DFT (r2SCAN) run on Zr3CoAl3Ge2 (P-62m) finished: electric field gradient Vzz at Zr = -2.92 ×10²¹ V/m², zirconium electric field gradient (EFG) asymmetry parameter = 0.09, Zr quadrupolar coupling magnitude = 12.4 MHz, highest zero-field quadrupole resonance frequency of the Zr nuclei = 3.72 MHz, electric field gradient Vzz at Co = 0.16 ×10²¹ V/m², cobalt electric field gradient (EFG) asymmetry parameter = 0.00
DFT (r2SCAN) run on CsScH2As2O8 (P21/c) finished: atomic volume = 14 Å^3/atom; vs experimental value: volume = 13.90 Å³/atom (293 K, diffraction)
DFT (r2SCAN) run on hexagonal GaZr₄C₂Sb (P-6m2) finished: R(450 nm) = 41 %, R(550 nm) = 47 %, R(633 nm) = 55 %, R(650 nm) = 55 %
DFT (r2SCAN) run on HfZr3Ag2 (P4mm) finished: Hf–Ag nearest-neighbor distance = 2.97 Å, Zr–Ag nearest-neighbor distance = 3.02 Å
DFT (r2SCAN) run on orthorhombic AlGa₂La₆ (Immm) finished: E_form = -0.4 eV atom⁻¹
DFT (r2SCAN) run on tetragonal GaIn₂La₉ (P4/mmm) finished: E_form = -0.4 eV atom⁻¹
DFT (r2SCAN) run on orthorhombic Zn₅Y₆Ge (Cmmm) finished: density of states at the Fermi level = 0.80 per eV per atom
DFT (r2SCAN) run on monoclinic AuAgSe₂ (C2/m) finished: bulk modulus B = 34 GPa
DFT (r2SCAN) run on monoclinic Ir₂Ca₈Sr (C2/m) finished: elastic stiffness constant C44 = 16.3 GPa, elastic stiffness constant C55 = 11.6 GPa, elastic stiffness constant C66 = 17.6 GPa, elastic stiffness constant C15 = -1.0 GPa, elastic stiffness constant C25 = -1.3 GPa, elastic stiffness constant C35 = 7.7 GPa
r2SCAN+U run on triclinic V₃TiO₈ (P1) finished: shear modulus μ = 61.9 GPa, Young's modulus (Y) = 166 GPa, Poisson ratio (ν) = 0.34, ρ = 3.92 g/cm3, bulk modulus = 167 GPa, universal anisotropy factor AU = 0.24
r2SCAN+rVV10 run on Cs3K2AgSb2 (R-3m) finished: CBM effective mass = 0.23 m_0
r2SCAN+U run on triclinic Mn₁₅O₂₈ (P-1) finished: effective mass of holes in a direction inclined at 9° to [10−1] = 5.0 m_0, hole effective mass at 2° from the b axis = 12 m_0
r2SCAN+rVV10 run on Gd2PtBr2 (R-3m) finished: magnitude of the Gd spin magnetic moment with spin-orbit coupling = 7.13 μB, net μ_spin (SOC) = 15.21 μB per formula unit
DFT (r2SCAN) run on orthorhombic CuZr₃ (Cmcm) finished: unscreened Drude plasma energy = 2.65 eV, minimum Drude plasma frequency over polarization directions = 2.36 eV, energy of the lowest plasmon mode = 15.37 eV, localized surface plasmon resonance quality factor −ε1/ε2 at 633 nm = 0.18, solar absorptance of an opaque sample = 37 %, visible light transmission (VLT) through a 10 nm film = 19 %
r2SCAN+rVV10 run on trigonal Bi₃Y₂La (P-3m1) finished: perceptual lightness L* = 70, a* (CIELAB colour) = 1, b* (CIELAB color) = -1, C*ab = 1
r2SCAN+rVV10 run on orthorhombic MgLaCsTe₃ (Cmcm) finished: density-of-states mass of conduction electrons = 0.76 m_0, CB effective density of states at 300 K = 1.7e+19 cm^-3, energy difference between the first and second conduction bands = 0.19 eV, mh = 0.99 m_0, valence band DOS mass = 1.9 m_0, Nv at 300 K = 6.6e+19 cm^-3